When scheelite-type SrMoO4 is calculated with PBE0, the E_form is -2.59 eV per atom. Experiment gives SrMoO4 (I41/a) a formation enthalpy of -370 kcal/mol (298 K).
When Al1 O8 Te2 V1 [P21/c] is calculated with rev-vdW-DF2, the E_form is -1.95 eV per atom.
When P2 S6 Zn2 [C2/m] is calculated with optB86b-vdW, the E_form is -0.45 eV per atom.
We ran r2SCAN+rVV10 on livingstonite HgSb4S8 and found that its E_form is -0.29 eV per atom.
When B2 ScAg [Pm-3m] is calculated with PBE, the E_form is -0.29 eV per atom. Measurements on it find a formation enthalpy of -52.5 kJ/mol.
When demicheleite-(Cl) (BiSCl) [Pnma] is calculated with HSE06+D3, the E_form is -0.76 eV per atom. In experiments on it, the formation enthalpy is -208 kJ/mol (give or take 0.023, at 298 K, from decomposition pressures).
When wurtzite CdSe is calculated with BLYP, the E_form is -0.68 eV per atom. As measured, it has a formation enthalpy of -32.6 kcal/mol, or -0.707 eV/atom (300 K).
When C14 HfMn2 [P63/mmc] is calculated with vdW-DF-cx, the E_form is -0.30 eV per atom. In experiments on it, the formation enthalpy is -61 kJ/mol (give or take 0.021, by direct synthesis calorimetry).